Computed values

| Compound | Symmetry | System | measured | Functional | Remark | Result |
|---|---|---|---|---|---|---|
| Sc12C5N | C2/m | - | - | r²SCAN | - | shear modulus 40 GPa; Young's modulus 104 GPa |
| TaBiO4 (001) | No. 2 | - | - | band alignment in G0W0 (on r2SCAN's bands) | about 0.5 eV more on a face of like energy | ionisation energy by G0W0 7.13 eV; electron affinity by G0W0 2.73 eV; barrier for holes from CdTe by G0W0 at the most stable face 0.83 eV |
| Sb3AsS6 (010) | No. 26 | - | - | r2SCAN+rVV10 | - | surface energy 0.3 J/m2 |
| MnSI | No. 59 | - | - | r2SCAN+rVV10 | - | exfoliation energy 16.0 meV/Å² |
| NpTe3 | Cmcm | - | - | r2SCAN+rVV10 | - | largest atomic moment 3.81 μB; magnetisation 0.00 T; size of the spin polarisation at Fermi level 0.00 %; lead of parallel spins over the best other order -227 meV per magnetic atom |
| Ga4Nb5 (10-12) | No. 193 | - | - | LDA | - | surface energy 2.4 J/m2 |
| Ti2CrLiN4 | No. 74 | - | - | r²SCAN | - | volume 9 Å³/atom |
| sperrylite (PtAs2) | - | - | formation enthalpy -175.7 kJ/mol (powder, 298 K, torsion effusion decomposition pressures) | r2SCANh | - | formation energy -0.6 eV/atom |
| ZnCa2Sr | No. 99 | - | - | r²SCAN | - | formation energy -0.1 eV/atom |
| CrSi8As7S8 | No. 1 | - | - | HSE | - | calculated band gap 1.1 eV |
| Mn2Co2GeSi | Pmc21 | - | - | r²SCAN | - | magnetic moment 1.3 μB/atom |
| CaY7Cr8Te8O48 | P-1 | - | - | r2SCAN+U | - | formation energy -2.4 eV/atom |
| NaCaYF6 | P3 | - | - | r²SCAN | - | density 4.06 g/cm³; energy above competing phases -6 meV/atom; cohesive energy 5.48 eV/atom |
| ZnSr2O3 | No. 36 | - | - | HSE | - | calculated least direct gap 3.73 eV; calculated band gap with spin-orbit coupling 3.73 eV; density 4.65 g/cm³; energy above competing phases 73 meV/atom |
| Au2Cu3 (121) | No. 83 | - | - | r²SCAN | - | work function 4.9 eV |
| MgK4F6 | No. 167 | - | - | r2SCAN+rVV10 | - | formation energy -3.2 eV/atom |
| Ga3Ti10Sb3 (10-10) | No. 189 | - | - | r²SCAN | - | work function 4.4 eV |
| Rb2S5 | No. 19 | - | - | r2SCAN+rVV10 | - | magnetic moment 0.0 μB/atom |
| Th2GeI2 | R-3m | - | - | rVV10 | - | magnetic moment 0.0 μB/atom |
| TlRbO | No. 12 | - | - | G₀W₀@r2SCAN | - | calculated band gap by G0W0 2.50 eV |
| GaLa3N | No. 221 | - | - | r²SCAN | - | formation energy -1.0 eV/atom |
| Co2Ge | No. 62 | - | - | r²SCAN | - | volume 11 Å³/atom |
| Hf2Se3S3 | No. 6 | - | - | r2SCAN+rVV10 | - | shear modulus 23 GPa; Young's modulus 58 GPa |
| Al3InAs4 | No. 215 | Ge dopant on an As site (Ge_{As}) | - | the study of a defect (r2SCAN, against HSE06's band edges, with one trapped carrier's self-interaction removed) | - | defect's formation energy in mid-gap, under the growth that favours it 0.69 eV |